Computed values

With DFT-r2SCAN, we obtain for substitutional Cu on the Cr site in rhombohedral Hf₂Mo₃Cr (R-3m) (1/4 substitution) a density of states within about 0.4 eV of the Fermi level of 0.702 states/eV per atom.

Calculations on CrB-type NbB (Cmcm) with DFT-r2SCAN yield a volume of 11.4 Å³ per atom. As measured, it has a volume of 11.39 Å³/atom (diffraction).

With MVS, we obtain for tetragonal Ni₂Al₃ (I4/mmm) a density of states within about 0.4 eV of the Fermi level of 0.260 states/eV per atom.

With DFT-r2SCAN, we obtain for a neutral Rh vacancy in tetragonal Mg₂TiRh₄In (P4/mmm) (32 atoms per supercell) a mean outward shift of the defect site's first shell of neighbours of -0.014 Å and a largest shift of a host atom of 0.099 Å.

Calculations on tetragonal Au₆Cu (I4/mmm) with EAM (force field) (remark: doubtful: the cells may differ in a second way, such as a distortion that only some of them made, so their differences needn't come from the stated change) yield a shear modulus (Hill average) of 30.51 GPa, a Young's modulus (Hill average) of 85.97 GPa and a highest zone-centre vibration of the computed cell of 178.1 cm⁻¹.

With evGW@r2SCAN, we obtain for the neutral O self-interstitial in tetragonal Rb₄IrO₄ (I4/m) (36 atoms per supercell) (remark: not the ground state) a calculated widest gap near the Fermi level of 3.212 eV and a calculated gap between filled and empty levels of 3.212 eV.

Calculations on the (010) surface of Ca2PF (Pmmn) (4.2 Å film) with DFT-HSE06 yield a calculated band gap of 0.97 eV.

With DFT-PBEsol, we obtain for the (110) facet of tetragonal Sr₂AgGa (P4/mmm) (d_slab = 10.8 Å) a work function of 2.74 eV.

With PET-MAD-S 1.6 (machine-learned potential), we obtain for orthorhombic BaSr₃Zn₈Al₂Sn₆ (Fmm2) a volume of 23.5 Å³ per atom.

With HISS, we obtain for the (001) facet of orthorhombic Ag₂SeO₄ (Fddd) (d_slab = 15.7 Å) an ionization potential of 7.99 eV.

With DFT-PBEsol, we obtain for substitutional P on the S site in orthorhombic Cs₂CdS₂ (Ibam) (1/12 substitution) a net spin moment of the cell of 1 μB and a largest spin moment on one atom of 0.495 μB.

Calculations on a neutral Mo-on-Ga antisite in MoGaO4 (I41md) (36-atom cell, from the pure elements) with DFT-PBEsol (remark: doubtful) yield a formation energy of -0.09 eV.